Simulation summary

With PBE0@PBE, we obtain for wurtzite ZnS (space group No. 186) (+3.6% shear strain between [11-20] and [1-100]) a computed smallest direct gap of 3.870 eV. As measured, unstrained ZnS (2H, P63mc) has a band gap of 3.91 eV (2 K, gap at Gamma). With PET-OMat-S (machine-learned potential), we obtain for Cs2LiGaCl6 (space group P4/mmm) an elastic constant C44 of 9.67 GPa. Calculations on WMo3Se3Te5 (space group Pm) with r2SCAN+D3(BJ) yield a volume of 23.8 Å³ per atom. Calculations on Nb3Ta3PtAl (space group No. 146) (+1.5% biaxial strain in the (0001) plane) with LAK yield a density of states within about 0.2 eV of the Fermi level of 1.086 states/eV per atom. Calculations on SrBaZr2O6 (space group No. 123) with PBE (remark: doubtful) yield a volume of 14.8 Å³ per atom. Calculations on NaLiIr2O4 (space group No. 10) (+2.4% biaxial strain in the (010) plane, other dimensions held) with PBE yield an electron effective mass of 1.05 electron masses. Calculations on GaAlAsSb (space group P3m1) with LDA yield a bulk modulus of 64 GPa. Calculations on a two-dimensional structure of InSbSeTe2 (on the lattice of BiSbSeTe2) with rSCAN (remark: doubtful) yield an electron affinity of 4.51 eV. With PBEsol, we obtain for α-LiAlO2 a volume of 8.2 Å³ per atom. In the lab, LiAlO2 (P41212) shows a volume of 10.43 Å³/atom (345 K, diffraction). With PBE, we obtain for Pb5Hf4ZrO15 (space group No. 35) (+2% biaxial strain in the (001) plane, other dimensions held) a mean in-plane stress, positive in tension of 5.392 GPa. With GFN1-xTB (tight binding), we obtain for Mo4Se3S5 (space group No. 8) (-1.2% biaxial strain in the (100) plane) (remark: doubtful: it relaxed to a cell whose proportions differ from the given one's by over 8%) a hole mass (harmonic mean over directions) of 1.290 m_e, an energy relative to the unstrained cell of 2.999 meV/atom and a mean in-plane stress, positive in tension of -2.179 GPa. With r2SCAN, we obtain for K2CaC2O6 (space group R-3m) (-1.5% biaxial strain in the (0001) plane) a lattice constant a of 5.315 Å, a lattice constant c of 18.30 Å, a density of 2.651 g/cm³, a mean distance to the nearest neighbour of 1.659 Å, a shortest distance from K to its first shell of neighbours of 2.802 Å and a longest distance from K to its first shell of neighbours of 2.903 Å. In experiments on unstrained K2CaC2O6 (bütschliite, R-3m), a = 5.38, c = 18.12 Å and the density is 2.61 g/cm³ (X-ray density). With PBE+D3(BJ), we obtain for NbPt3S6Se2 (space group No. 10) a shortest distance from Pt to its first shell of neighbours of 2.388 Å and a longest distance from Pt to its first shell of neighbours of 2.524 Å. Calculations on Ta2O5 (space group Pbam) with SevenNet-l3i5 (machine-learned potential) yield a volume of 18.1 Å³ per atom. Measurements on Ta2O5 (Pmmm) find a volume of 12.73 Å³/atom (diffraction). With PBEsol, we obtain for Ge3Si3N8 (space group No. 166) a static dielectric constant of 13.3. Calculations on TaSi7C8 (space group No. 160) (+2.4% uniaxial strain along [0001]) with PBE yield a mean transverse strain of -0.270 %. With MACE-MPA-0 (machine-learned potential), we obtain for CdInGaS4 (space group P222) a shear modulus (Hill average) of 18.13 GPa, a Young's modulus (Hill average) of 46.62 GPa, a Poisson's ratio (Hill average) of 0.286, a longitudinal speed of sound in a polycrystal of 3.894 km/s, a transverse speed of sound in a polycrystal of 2.133 km/s and an elastic Debye temperature of 241.2 K. Calculations on MgZnW2O8 (space group No. 3) with r2SCAN (remark: doubtful: it includes the strain energy of another functional's geometry) yield a formation energy of -2.41 eV per atom. Calculations on Th2FeS5 (space group No. 15) (spins ferromagnetic) with rSCAN yield a magnetic moment of 0.50 μB per atom. Calculations on Sn2Si4C5Ge (space group Cm) (+6.75% shear strain between [010] and [100]) with optB86b-vdW (remark: doubtful: the gap is so narrow that the bands may be crossed or inverted) yield a computed smallest direct gap of 0.136 eV. With MACE-MPA-0 (machine-learned potential), we obtain for CaRuO2S (space group No. 123) a shear modulus (Hill average) of 30.77 GPa, a Young's modulus (Hill average) of 82.20 GPa, an elastic constant C11 of 246.0 GPa, an elastic constant C12 of 154.7 GPa, an elastic constant C13 of 40.24 GPa and an elastic constant C33 of 55.03 GPa. With PBE+D3(BJ), we obtain for anti-Ruddlesden-Popper Ba4Sb2O (space group No. 139) (-1.5% uniaxial strain along [110]) an energy relative to the unstrained cell of 1.714 meV/atom and a uniaxial stress, positive in tension of -1.062 GPa. Calculations on RhAuSn2 (space group No. 164) with PET-OMat-S (machine-learned potential) yield an elastic constant C44 of 40.37 GPa, a Poisson's ratio (Hill average) of 0.330, a longitudinal speed of sound in a polycrystal of 3.617 km/s, a transverse speed of sound in a polycrystal of 1.821 km/s and an elastic Debye temperature of 219.1 K. Calculations on Pb3CdSSe3 (space group No. 160) (+1% biaxial strain in the (0001) plane) with HSE06 yield a computed smallest direct gap of 0.884 eV.